Calculated properties

With DFT-HSE06, we obtain for In4AlSb5 [R3m, No. 160] a computed electronic band gap of 0.58 eV. With PBE0-1/3, we obtain for rock-salt magnesium selenide [Fm-3m, No. 225] (-0.75% [111] uniaxial strain) a computed electronic band gap of 3.86 eV. Measurements on unstrained MgSe (zinc blende, F-43m) find a band gap of 4.05 eV (300 K). With DFT-HSE06, we obtain for Ag2Zn2In2TeSe5 [P1, No. 1] a computed electronic band gap of 0.97 eV. Calculations on TiTaB2 [Amm2, No. 38] with PBEsol+DMFT yield a computed electronic band gap of 0.00 eV. With SCAN+rVV10, we obtain for CaMg2NAs [P4/mmm, No. 123] (in the unit cell of CaMg2NSb) a computed electronic band gap of 0.18 eV. Calculations on CuCl3 [C2/m, No. 12] (-2.4% [001] uniaxial strain) with HISS yield a computed electronic band gap of 1.93 eV. Calculations on Hg4Cu [I4/mmm] with DFT-HSE06 yield a computed electronic band gap of 0.00 eV. Calculations on LiCu2PSe4 [I-42m, No. 121] with r²SCANh yield a computed electronic band gap of 1.88 eV. Calculations on strontium hexafluorozirconate [Fm-3m, No. 225] with DFT-HSE06 yield a computed electronic band gap of 9.35 eV. Calculations on BaZnO2 [Cmcm] with DFT-HSE06 yield a computed electronic band gap of 3.85 eV. Calculations on K2PbSeSO8 [R3m, No. 160] with DFT-HSE06 (remark: doubtful: two programs disagree under PBEsol) yield a computed electronic band gap of 5.59 eV. Calculations on Sc3GeS2 [P-3m1, No. 164] with WC yield a computed electronic band gap of 0.00 eV. Calculations on kesterite CuAgZnSnS4 with B3PW91 yield a computed electronic band gap of 1.48 eV. When CuAgZnSnS4 (I-4) is measured, the band gap is 1.57 eV (film, reflectance). With DFT-HSE06, we obtain for MgCd4S5 [R3m] a computed electronic band gap of 2.35 eV. With HISS, we obtain for KClF2 [R-3m, No. 166] (remark: doubtful: the cell's symmetry or starting geometry may have kept it from a lower structure) a computed electronic band gap of 6.37 eV. Calculations on Y4C2SbAs [P-6m2, No. 187] with DFT-HSE06 yield a computed electronic band gap of 0.00 eV. With DSH, we obtain for germanium dichloride [Pnma, No. 62] a computed electronic band gap of 3.39 eV. With DD-r²SCANH, we obtain for Zr2TiS3H3Cl3 [Cm, No. 8] a computed electronic band gap of 2.60 eV. With DFT-HSE06, we obtain for In4AsBi3 [P-43m] (on the lattice of Ga4AsBi3) a computed electronic band gap of 0.00 eV. Calculations on Ti2Pb [Cmcm, No. 63] with optB86b-vdW yield a computed electronic band gap of 0.00 eV. With HSE06+D3(BJ), we obtain for Pd3PtS8 [P-3m1] a computed electronic band gap of 0.00 eV. Calculations on Co3Ag2Al [C2/m] with rev-vdW-DF2 yield a computed electronic band gap of 0.00 eV. Calculations on titanium monoxide [P-6m2, No. 187] with DFT-PBEsol yield a computed electronic band gap of 0.00 eV. Calculations on SrAu2Sn2 [I4/mmm, No. 139] (in the unit cell of SrAu2Al2) with TPSS yield a computed electronic band gap of 0.00 eV.